DFT results

1. orthorhombic MoW2Nb2(110) surface (Fmm2), 6.5 Å thick: r²SCAN surface formation energy 3.26 J/m^2
2. tetragonal SnGe7 (P-4m2), neutral tin-on-germanium antisite defect (SnGe) (site 1 of 4), calculated in a cell of 32 atoms: CAM-B3LYP calculated widest band gap in the vicinity of the Fermi level 2.376 eV, calculated E_LUMO − E_HOMO 2.376 eV [experiment: SnGe7 (alloy, Fd-3m): band gap 0.44 eV (film, 295 K, micro-photoluminescence peak of the direct band-edge emission)]
3. rhombohedral V2TiZrN4 (R3m): PET-MAD-S 1.6 (machine-learned potential) modulus of rigidity (Hill average) 135.5 GPa, Young's modulus (Voigt–Reuss–Hill average) 346.3 GPa, C11 405.8 GPa, C12 156.6 GPa, C13 196.7 GPa, C33 430.0 GPa
4. tetragonal HgZnV6N (I4/mmm): r²SCAN calculated bandgap energy 0.00 eV
5. chalcopyrite MgGeP2, hafnium on the magnesium site (HfMg), 1-in-8 replacement: PBEsol (remark: doubtful) calculated widest band gap in the vicinity of the Fermi level 0.901 eV [experiment: undoped MgGeP2 (sphalerite, F-43m): band gap 2.0 eV]
6. tetragonal InScYN3(100) surface (P4/nmm), 9.9 Å thick: MS0 (remark: doubtful: it includes the strain energy of another functional's geometry) surface formation energy 2.03 J/m^2
7. monoclinic Al3W (C2/m), neutral aluminum vacancy (VAl) (site 1 of 6), calculated in a cell of 32 atoms: r²SCAN average nearest-neighbor outward relaxation at the defect site -0.038 Å, maximum host-atom displacement Δr_max 0.166 Å
8. rhombohedral AlLaO3, rhenium on the aluminum site (ReAl), 1-in-8 replacement: HSE06 calculated widest band gap in the vicinity of the Fermi level 2.279 eV, calculated E_LUMO − E_HOMO 2.034 eV, total spin magnetic moment of the cell 2 μ_B, highest spin magnetic moment among all atomic sites 1.709 μ_B [experiment: undoped AlLaO3 (R-3c): band gap 5.6 eV (single crystal, optical measurement)]
9. rhombohedral AuBa2N (R-3m): HSE06 calculated direct gap E_g,dir 1.264 eV, hole effective mass m_h* harmonically averaged over directions 0.488 m_0
10. β-TaLi3O4, selenium on the oxygen site (SeO) (site 4 of 4), 1-in-16 replacement: PBEsol unit-cell edge length a 8.933 Å, b lattice parameter 8.744 Å, unit-cell parameter c 9.319 Å, ⟨d⟩ from the doped site to its 6 NNs 2.401 Å, change in cell volume per atom 9.084 %
11. tetragonal Pt8Co(110) surface (I4/mmm), 5.8 Å thick: PBEsol WF 5.67 eV
12. Ti3Sn (Pm-3m), Ga substituting for Sn, 1 in 8: optB86b-vdW (remark: doubtful: it includes the strain energy of another functional's geometry) ΔE_sub -0.10 eV
13. NiAgCu4Al2 (R3m), (11-20) surface, 6.2 Å film: SG4 WF 4.60 eV
14. hexagonal Ga2CuAuO4(11-20) surface (P-6m2), 7.5 Å thick: mBEEF calculated bandgap energy 0.36 eV
15. orthorhombic Cs2GeAs2 (Ibam), neutral cesium vacancy (VCs), vs. pure elements, 30 atoms/cell: r2SCAN+rVV10 (remark: doubtful: it includes the strain energy of another functional's geometry) defect formation energy 2.38 eV
16. monoclinic Bi2CaO4 (C2/m): PBEsol V/N 17.1 A^3/atom